{"compound": "scheelite-type lutetium orthovanadate", "system": "+1.2% (110) biaxial strain", "method": "PBEsol", "remark": "without LO-TO splitting", "top zone-centre optical mode [cm⁻¹]": 828, "expt.": "unstrained LuVO4 (I41/a): highest zone-centre phonon 830 cm⁻¹ (Raman)"}
{"compound": "Mg2Zn4Se5Te", "space_group": "P3m1", "method": "vdW-DF", "volume [A^3/atom]": 26.9}
{"compound": "Ti6AuAs2", "space_group": "P-62m", "method": "PET-OMat-S (machine-learned potential)", "second-order elastic constant C44 [GPa]": 65.97, "isotropic Poisson ratio (VRH)": 0.320, "longitudinal sound velocity vl (polycrystalline) [km/s]": 5.434, "polycrystalline transverse sound velocity [km/s]": 2.799, "Debye temperature derived from elastic moduli [K]": 364.4}
{"compound": "MgLaLuSiO6", "space_group": "R3", "method": "LDA", "remark": "doubtful: it includes the strain energy of another functional's geometry", "E_form [eV per atom]": -3.47}
{"compound": "BaSrSn2S4", "space_group": "P2/m", "system": "fixed BaSrSn2Se4 cell", "method": "DD-r2SCANH", "calculated bandgap [eV]": 2.25}
{"compound": "MoW3O12", "space_group": "Pm", "system": "+0.8% (001) biaxial strain", "method": "PBEsol", "remark": "without LO-TO splitting", "top zone-centre optical mode [cm⁻¹]": 1018}
{"compound": "TaP", "space_group": "I41md", "system": "-3.6% uniaxial strain along [001]", "method": "vdW-DF2", "strain energy Es [meV atom⁻¹]": 13.47, "tension-positive uniaxial stress [GPa]": -7.163}
{"compound": "Tl2AsBi", "space_group": "I-42d", "method": "PET-MAD-S 1.6 (machine-learned potential)", "volume [A^3/atom]": 35.4}